Computed values

Crystal  Space group  Case  Functional  Result  experimental value
PbAu<sub>2</sub>PAs  Amm2, No. 38  on the lattice of Au2PbPSb  DFT-LDA  electronic density of states near the Fermi level (within about 0.2 eV) 0.449 states/eV per atom  -
AlGaO<sub>3</sub>  R3m, No. 160  -3% uniaxial strain along [1-100]  r2SCAN+rVV10  calculated E<sub>gap</sub> 2.49 eV  AlGaO3 (alloy, R-3c): band gap 6.45 eV (film, XPS energy-loss onset)